Computed values

rutile-type magnesium dihydride by MS2 => cell length a 4.467 Å, cell length c 2.984 Å [measured: a = 4.517, c = 3.021 Å (rutile, 298 K)]
GdNi [#63] by r2SCAN+D3 => cell length a 3.736 Å, cell parameter along the b axis 10.256 Å, cell length c 4.152 Å [measured: a = 3.778, b = 10.365, c = 4.221 Å (diffraction, on the paper's own axes)]
Heusler InNi2Ti by r2SCANh => cell length a 6.048 Å [measured: a = 6.098 Å (X-ray diffraction)]
antifluorite diberyllium boride by optB88-vdW => cell length a 4.567 Å [measured: a = 4.67 Å (cubic)]
InMnNi2 [#225] by revPBE => cell length a 6.110 Å [measured: a = 6.07 Å (Cu2MnAl type)]
C11b moly disilicide by HSEsol => cell length a 3.175 Å, cell length c 7.768 Å [measured: a = 3.2, c = 7.8 Å (tetragonal)]
Ba3P3O10Cl [Pca21] by rev-vdW-DF2 => cell length a 14.230 Å, cell parameter along the b axis 5.586 Å, cell length c 14.201 Å [measured: a = 14.277, b = 5.597, c = 14.159 Å (293 K, diffraction, on the paper's own axes)]
2H-molybdenum(IV) selenide by optB86b-vdW => cell length a 3.301 Å, cell length c 13.053 Å [measured: a = 3.292, c = 12.936 Å (X-ray diffraction)]
indium tribromide [#12] by revTPSS (remark: it relaxed far from the starting structure) => cell length a 6.849 Å, cell parameter along the b axis 11.864 Å, cell length c 8.228 Å, β 104.92 degrees [measured: a = 6.646, b = 11.641, c = 6.633 Å (diffraction, on the paper's own axes)]
CuNb3O8 [#14] by PBEsol => cell length a 7.483 Å, cell parameter along the b axis 5.032 Å, cell length c 15.224 Å, β 107.46 degrees [measured: a = 7.536 Å (powder X-ray diffraction, on the paper's own axes)]
copper metaborate CuB2O4 by r2SCAN0 => cell length a 11.425 Å, cell length c 5.596 Å [measured: a = 11.497, c = 5.629 Å (single crystal, 298 K, single-crystal X-ray diffraction)]
tetragonal Na3SbS4 [P-421c] by LDA => cell length a 6.950 Å, cell length c 7.073 Å [measured: a = 7.167, c = 7.299 Å (298 K, powder XRD)]
Er [P63/mmc] by optB88-vdW => cell length a 3.544 Å, cell length c 5.494 Å [measured: a = 3.559, c = 5.595 Å (hexagonal close-packed)]
L12 Rh3Zr by BLYP => cell length a 4.020 Å [measured: a = 3.927 Å]
O8Te3Zn2 [#15] by r2SCAN+D3 => cell length a 12.596 Å, cell parameter along the b axis 5.164 Å, cell length c 11.717 Å, β 99.55 degrees [measured: a = 12.681, b = 5.2, c = 11.786 Å (single crystal, single-crystal X-ray diffraction, on the paper's own axes)]
LaRh [#63] by rVV10 => cell length a 4.028 Å, cell parameter along the b axis 11.377 Å, cell length c 4.298 Å
fcc palladium by r2SCAN => cell length a 3.912 Å [measured: a = 3.89 Å (fcc)]
L12 LuPt3 [Pm-3m] by revPBE+D3 => cell length a 4.015 Å [measured: a = 4.027 Å (X-ray powder diffraction)]
Al2H2O6Si [#62] by BLYP => cell length a 9.099 Å, cell parameter along the b axis 8.721 Å, cell length c 4.753 Å
D022 NbAl3 [I4/mmm] by r2SCAN-L => cell length a 3.826 Å, cell length c 8.561 Å [measured: a = 3.848, c = 8.615 Å (tetragonal)]
perovskite lanthanum rhodium oxide by rVV10 => cell length a 5.886 Å, cell parameter along the b axis 7.979 Å, cell length c 5.561 Å [measured: a = 3.94 Å (perovskite type, on the paper's own axes)]
AgK2S4V [#70] by r2SCAN-L => cell length a 5.823 Å, cell parameter along the b axis 12.946 Å, cell length c 22.077 Å [measured: a = 5.807, b = 12.939, c = 22.296 Å (diffraction, on the paper's own axes)]
Bi2MoO6 [#14] by r2SCAN+D3 (remark: D3 may have made this false) => cell length a 17.189 Å, cell parameter along the b axis 22.436 Å, cell length c 5.565 Å, β 90.46 degrees
alpha-niobium hemicarbide [#62] by r2SCAN+D3 => cell length a 10.929 Å, cell parameter along the b axis 3.080 Å, cell length c 4.955 Å
B4Be4Na2O11 [#1] by PBE+D3 => cell length a 8.873 Å, cell parameter along the b axis 12.724 Å, cell length c 15.291 Å, lattice angle α 89.98 degrees, β 89.99 degrees, lattice angle γ 69.49 degrees
yttrium tetraboride [#127] by r2SCAN => cell length a 7.104 Å, cell length c 4.017 Å [measured: a = 7.099 Å (UB4 type, single crystal, 298 K)]
ThSi2-type BaGe2 [I41/amd] by AM05 => cell length a 4.734 Å, cell length c 14.604 Å [measured: a = 4.755, c = 14.73 Å (alpha-ThSi2 type, high-pressure phase, X-ray diffraction)]
Ge3Lu5 [#193] by LDA => cell length a 8.092 Å, cell length c 6.028 Å [measured: a = 8.24, c = 6.17 Å (hexagonal)]
alpha-zinc orthosilicate by r2SCAN0 => cell length a 13.878 Å, cell length c 9.254 Å [measured: a = 13.94, c = 9.309 Å (willemite (phenacite type), 298 K, X-ray diffraction)]
chalcopyrite silver indium ditelluride by r2SCAN => cell length a 6.516 Å, cell length c 12.839 Å [measured: a = 6.43, c = 12.64 Å (chalcopyrite, polycrystal, X-ray powder diffraction)]
As2LiSn2 [#166] by revPBE => cell length a 4.070 Å, cell length c 26.051 Å
AlB2-type yttrium diboride by LDA => cell length a 3.245 Å, cell length c 3.804 Å [measured: a = 3.298 Å (AlB2 type)]